Simulation summary

Ti2ZrMoS8 in No. 10, uniaxial [100] strain of -2.25% | HSE12 | magnetization M: 0.17 μB/atom
KRuO3 in No. 14 | HSE06 | magnetization M: 0.20 μB/atom
FeNi5 in No. 189, at the lattice parameters of PdNi5 | GGA-PBEsol | magnetization M: 0.98 μB/atom
MnFeCo2Ni in No. 42, +1.2% isotropic strain within the (001) plane | GGA-PBEsol | magnetization M: 1.49 μB/atom
MnTeS2 in R-3m, +2% biaxial strain in the (0001) plane | r²SCAN | magnetization M: 1.07 μB/atom
ScTiFe2 in P4/mmm | GGA-PBEsol | magnetization M: 0.09 μB/atom
Fe3Ni7 in No. 12, +3% isotropic strain within the (001) plane | r²SCAN | magnetization M: 1.44 μB/atom [experiment: unstrained Fe0.3Ni0.7 (alloy, Fm-3m): saturation moment per atom = 1.26 μB (magnetisation)]
PuPt3 in Pm-3m | HSE12s (remark: doubtful) | magnetization M: 1.05 μB/atom
FeS in No. 187, at the lattice parameters of TiS | GGA-PBEsol | magnetization M: 1.41 μB/atom
MnPd4CuGa2 in P4/mmm | LDA+SOC | magnetization M: 0.00 μB/atom
La4Ga3FeO12 in No. 2 | rMS-RPBEl | magnetization M: 0.25 μB/atom
wurtz-stannite Cu2FeSiS4, 90° spiral spin structure | PBEsol+U | magnetization M: 0.00 μB/atom
Sc2FeCo3 in No. 166, -0.8% isotropic strain within the (0001) plane | GGA-PBEsol | magnetization M: 0.46 μB/atom
γ-Ni | TPSS | magnetization M: 0.65 μB/atom [experiment: saturation moment per atom = 0.6 μB (bulk)]
Ba6Re2N6O in R-3, +1.6% biaxial strain in the (0001) plane | GGA-PBEsol (remark: doubtful) | magnetization M: 0.06 μB/atom
W3MnSe8 in No. 166 | r2SCAN+rVV10 | magnetization M: 0.17 μB/atom
PuGe in No. 62 | LDA | magnetization M: 2.80 μB/atom
CaMnCl4 in No. 10 | LDA | magnetization M: 0.83 μB/atom
PbCrF4 in C2/m | GGA-PBEsol | magnetization M: 0.67 μB/atom
Zr2VN3 in Immm | LDA | magnetization M: 0.00 μB/atom
CdMnO3 in No. 140, at the lattice parameters of CdTiO3 | WC | magnetization M: 0.60 μB/atom
W5Ta4Co in P4/mmm | SOGGA11 | magnetization M: 0.13 μB/atom
B2 TiAu in No. 221, at a pressure of 7.5 GPa | AM05 (remark: doubtful) | magnetization M: 0.00 μB/atom
CaMo2O4 in No. 141 | HSE06 | magnetization M: 0.00 μB/atom